DFT results

compound & space group & case & theory & remark & result & measured \\
\hline
hexagonal Al$_3$FeGa$_3$Zn$_2$ & #189 & - & PET-OMat-S (machine-learned potential) & - & E$_f$ -0.1 eV/atom & - \\
SnAs & P63/mmc & (10-10) surface, 13.7 Å film & HSE06 & - & electronic density of states near the Fermi level (within about 0.2 eV) 0.272 states/eV per atom & - \\
tetragonal N$_4$Sc$_4$Zr(100) surface & #87 & 10.7 Å thick film & HISS & - & calculated E$_g$ 0.0 eV & - \\
2H-AgAlO$_2$ & - & - & r²SCAN & - & volume 11 Å³/atom & volume = 11.09 Å³/atom (diffraction) \\
Ga3As2Sb & P-4m2 & neutral As-on-Sb antisite, 24-atom cell & HSE06 & - & calculated max. energy gap near E$_F$ 0.769 eV; calculated energy gap between occupied and unoccupied states 0.769 eV & - \\
CrSi2 & Fddd & - & HSE12s & - & calculated E$_g$ 0.6 eV & CrSi2 (P6222): band gap = 0.3 eV (300 K) \\
Si11C3 & Cm & As substituting for Si (site 7 of 11), 1 in 33 & GFN1-xTB (tight binding) & - & electronic density of states near the Fermi level (within about 0.4 eV) 0.142 states/eV per atom & - \\
hexagonal Mg$_3$Rh$_2$RuSn$_3$ & #189 & neutral antisite Sn on the Mg sublattice (Sn$_\text{Mg}$), 27 atoms/cell & r²SCAN & - & electronic density of states near the Fermi level (within about 0.4 eV) 0.411 states/eV per atom & - \\
triclinic Cu$_5$O$_{13}$Sc$_5$ & #1 & - & HSE06 & doubtful & calculated max. energy gap near E$_F$ 0.598 eV & - \\
NaF3 & R-3m & - & HSE06 & - & calculated minimum direct band gap 4.481 eV & - \\
tetragonal BrCl$_5$Cs$_2$Ni & #107 & Br-site Te (Te$_\text{Br}$), substituted fraction x = 1/4 & DD-r2SCANH & - & total magnetic moment per cell 3 Bohr magnetons; maximum atom-resolved spin moment 1.168 Bohr magnetons & - \\
InS$_3$Si & - & nanosheet & r²SCAN & - & ionization potential (IP) 6.2 eV & - \\
monoclinic Ca$_2$InLaSe$_4$ & #10 & - & WC & - & volume 28 Å³/atom & - \\
monoclinic MoO$_8$WZr & #9 & - & r²SCAN & - & theoretical density 5.769 g cm⁻³; average nearest-neighbor distance ⟨d$_{NN}$⟩ 1.837 Å; unit cell dimension a 11.64 Å; b-axis lattice constant 7.796 Å; lattice constant c 7.494 Å; β (conventional cell) 122.3 degrees & - \\
trigonal Al$_2$GeO$_6$Si & #157 & - & PBEsol & - & volume 11 Å³/atom & - \\
Ba2Au & Fd-3m & (001) surface, 9.9 Å film & r²SCAN & - & calculated E$_g$ 0.0 eV & - \\